Simulation summary

Calculations on rhombohedral S2 Sb4 Se1 [R$\bar{3}$m] with r²SCAN+D4 yield a net magnetic moment of 0.0 μB/atom.

With r2SCAN meta-GGA, we obtain for tetragonal Fe3 Ge1 Rh4 [P4/mmm] a volume of 13 Å³/atom.

Calculations on orthorhombic Co5 Ga1 Y12 [Immm] with r2SCAN meta-GGA yield a formation energy of -0.1 eV/atom.

With r2SCAN meta-GGA, we obtain for a (021)-oriented monoclinic Li2 O3 Ru1 surface [C2/m] a work function of 3.8 eV.

Calculations on a Fe interstitial in tetragonal Be1 P4 Si2 Zn1 [I$\bar{4}$] with r²SCAN, against HSE06's band edges yield a defect's donor level, below the conduction-band bottom of 0.92 eV and a defect's deepest level, from the nearer band edge of 0.92 eV.

Calculations on the (110) surface of HoRhO3 [Pnma] with r2SCAN meta-GGA yield a surface energy of 2.1 J/m2.

With HSE06 hybrid DFT, we obtain for orthorhombic Ge1 Se1 [Cmcm] a calculated least direct gap of 1.16 eV. Experiment gives Ge1 Se1 (Pnma) a smallest direct gap of 1.15 eV (single crystal, room-temperature absorption).

Calculations on a (10$\bar{1}$1)-oriented hexagonal La1 Pd1 Tl1 surface [P$\bar{6}$2m] with r2SCAN meta-GGA yield a surface energy of 1.0 J/m2.

With r²SCAN+rVV10, we obtain for orthorhombic Cs1 Hg1 S3 Tm1 [Cmcm] a bulk modulus of 33 GPa.

With r²SCAN, averaged at 300 K, over all directions, we obtain for monoclinic Bi2 Ge2 O7 [C2/m] a mean hole mass of 1.33 mₑ.

With DFT-LDA, we obtain for tetragonal Cd1 La2 Rh2 [P4/mbm] a bulk modulus of 96 GPa.

With r2SCAN meta-GGA, we obtain for the (100) surface of CrPd8 [I4/mmm] a surface energy of 1.8 J/m2.